First-principles data

Calculations on La2LiAg3 in R-3m with TPSS yield a calculated band gap of 0.00 eV.
Experiment gives CsCuO (Cmcm) a volume of 25.60 Å³/atom (diffraction). Calculations on CsCuO in Cmcm with PET-OMat-S (machine-learned potential) yield a volume per atom of 26.8 Å3/atom.
With SevenNet-0 (machine-learned potential), we obtain for sudovikovite (platinum diselenide) (remark: doubtful: it includes the strain energy of another functional's geometry) a heat of formation of -0.38 eV atom⁻¹.
With PET-MAD-S 1.6 (machine-learned potential), we obtain for In4AlGaAs3Sb3 in Cm a bulk modulus K of 50 GPa.